DFT results

1. HfAgCsF6 in P312: HSE06 unit-cell parameter a 6.216 angstrom, crystal density 4.326 g/cc, average nearest-neighbour interatomic distance 2.181 angstrom, shortest bond length from Ag to its first coordination sphere 2.508 angstrom, d_max from Ag to its first coordination shell 2.508 angstrom
2. B19 AuTi, biaxial ε_∥ = +0.5%, (001) plane: r2SCAN unit-cell parameter a 4.630 angstrom, lattice parameter b 2.976 angstrom, c lattice constant 4.919 angstrom, crystal density 12.00 g/cc, average nearest-neighbour interatomic distance 2.841 angstrom, shortest bond length from Au to its first coordination sphere 2.841 angstrom [measured: AuTi (orthorhombic Pmma): a = 4.622, b = 2.914, c = 4.897 Å (5 K, neutron powder diffraction, on the paper's own axes)]
3. CoNiCu2 in P4/mmm: r2SCAN unit-cell parameter a 3.467 angstrom, c lattice constant 3.742 angstrom, crystal density 9.034 g/cc, average nearest-neighbour interatomic distance 2.452 angstrom
4. rock-salt gallium monotelluride: r2SCAN unit-cell parameter a 5.860 angstrom, crystal density 6.512 g/cc, average nearest-neighbour interatomic distance 2.930 angstrom, shortest bond length from Ga to its first coordination sphere 2.930 angstrom, d_max from Ga to its first coordination shell 2.930 angstrom [measured: GaTe (monoclinic, C2/m): density = 5.44 g/cm³]
5. HRhS2 in Pmn21, +1% biaxial strain in the (010) plane: HSE06+D3 unit-cell parameter a 3.560 angstrom, lattice parameter b 7.716 angstrom, c lattice constant 4.635 angstrom, crystal density 4.383 g/cc, average nearest-neighbour interatomic distance 1.850 angstrom, shortest bond length from Rh to its first coordination sphere 2.358 angstrom
6. Sn2GeSiO8 in C2/m: r2SCAN unit-cell parameter a 9.046 angstrom, lattice parameter b 5.990 angstrom, c lattice constant 4.541 angstrom, crystal density 6.293 g/cc, average nearest-neighbour interatomic distance 1.856 angstrom, conventional unit cell angle β 91.18 °
7. InScY2N4 in Pmmm: HSE06 unit-cell parameter a 3.362 angstrom, lattice parameter b 4.721 angstrom, c lattice constant 6.702 angstrom, crystal density 6.145 g/cc, average nearest-neighbour interatomic distance 2.343 angstrom
8. FeSi-type ruthenium monosilicide in P213: HSE06 unit-cell parameter a 4.684 angstrom, crystal density 8.350 g/cc, average nearest-neighbour interatomic distance 2.362 angstrom, shortest bond length from Si to its first coordination sphere 2.362 angstrom, d_max from Si to its first coordination shell 2.911 angstrom [measured: a = 4.73 Å (FeSi type (B20)), density = 8.25 g/cm³ (FeSi type)]
9. InAl2GaAs2Sb2 in Pm: r2SCAN unit-cell parameter a 6.981 angstrom, lattice parameter b 4.259 angstrom, c lattice constant 7.346 angstrom, crystal density 4.805 g/cc, average nearest-neighbour interatomic distance 2.538 angstrom, conventional unit cell angle β 90.06 °
10. dilead trioxide in P21/c, 8 GPa: r2SCAN unit-cell parameter a 7.400 angstrom, lattice parameter b 5.558 angstrom, c lattice constant 7.645 angstrom, crystal density 10.63 g/cc, average nearest-neighbour interatomic distance 2.155 angstrom, shortest bond length from Pb to its first coordination sphere 2.085 angstrom [measured: Pb2O3 (monoclinic, P21/c) at ambient pressure: density = 10.05 g/cm³]
11. Cs2MgH4 in I4/mmm: r2SCAN unit-cell parameter a 4.293 angstrom, c lattice constant 14.85 angstrom, crystal density 3.571 g/cc, average nearest-neighbour interatomic distance 2.313 angstrom [measured: a = 4.326, c = 14.76 Å (X-ray and neutron powder diffraction at ambient conditions)]
12. NiPd2Ta in P4/mmm, biaxial ε_∥ = -3.6%, (001) plane: r2SCAN unit-cell parameter a 3.692 angstrom, c lattice constant 4.055 angstrom, crystal density 13.59 g/cc, average nearest-neighbour interatomic distance 2.611 angstrom, shortest bond length from Ta to its first coordination sphere 2.611 angstrom, d_max from Ta to its first coordination shell 2.742 angstrom
13. AuPt5 in P4/mmm: r2SCAN unit-cell parameter a 2.810 angstrom, c lattice constant 11.89 angstrom, crystal density 20.74 g/cc, average nearest-neighbour interatomic distance 2.778 angstrom
14. ZnMg5O6 in P-3m1, 10 GPa: r2SCAN unit-cell parameter a 2.926 angstrom, c lattice constant 14.33 angstrom, crystal density 4.421 g/cc, average nearest-neighbour interatomic distance 2.063 angstrom, shortest bond length from O to its first coordination sphere 2.051 angstrom, d_max from O to its first coordination shell 2.101 angstrom
15. La2PtAuZn4 in Amm2: r2SCAN unit-cell parameter a 7.065 angstrom, lattice parameter b 4.539 angstrom, c lattice constant 10.06 angstrom, crystal density 9.588 g/cc, average nearest-neighbour interatomic distance 2.740 angstrom
16. RuV5 in Cmmm, biaxial ε_∥ = +1.5%, (100) plane: r2SCAN unit-cell parameter a 4.150 angstrom, lattice parameter b 9.079 angstrom, c lattice constant 4.229 angstrom, crystal density 7.415 g/cc, average nearest-neighbour interatomic distance 2.557 angstrom, shortest bond length from V to its first coordination sphere 2.552 angstrom